| compound | symmetry | case | experiment | method | remark | result |
|---|---|---|---|---|---|---|
| fluorite-type Al2Pt | - | - | formation enthalpy -252 kJ/mol (quoted from the de Boer and Pretorius compilations) | BEEF-vdW | doubtful: it includes the strain energy of another functional's geometry | E_f -0.82 eV/atom |
| CuTe2Ti6 | - | (10-10) surface slab, about 12 Å thick (on the ordered crystal's own axes), with Hf for the outermost Ti | - | mBEEF | - | magnetic moment per atom 0.25 μ_B/atom |
| In2S2Se2Zn | P1 | P_{Se} (site 2 of 2), 1 in 10 | - | PBEsol | - | cell spin magnetic moment 1 Bohr magnetons; maximum spin magnetic moment on a single atom 0.387 Bohr magnetons |
| Cu3TiZn4 | P4/mmm | Va_{Zn}^{×}, 32-atom cell, from the pure elements | - | HSE06 | doubtful: it includes the strain energy of another functional's geometry | E_form 1.31 eV |
| L21 AlCu2Ti | - | Hf_{Cu}, 1 in 16 | - | r2SCAN | - | density of states N(E) averaged over approximately EF ± 0.4 eV 0.509 states/eV per atom |
| LaGaSe2 | C2 | neutral Ga vacancy, 32-atom cell, from the pure elements | - | HSE06 | doubtful: it includes the strain energy of another functional's geometry | E_form 0.70 eV |
| ThSi2-type YSi2 | I41/amd | Sb substituting for Si, 1 in 36 | - | HSE06 | - | density of states N(E) averaged over approximately EF ± 0.4 eV 0.326 states/eV per atom |
| N3NbSr2 | C2/c | Hf_{Nb}, 1 in 4 | - | HSE06 | - | calculated max. energy gap near EF 2.093 eV; calculated energy gap between occupied and unoccupied states 1.113 eV; cell spin magnetic moment 1 Bohr magnetons; maximum spin magnetic moment on a single atom 0.624 Bohr magnetons |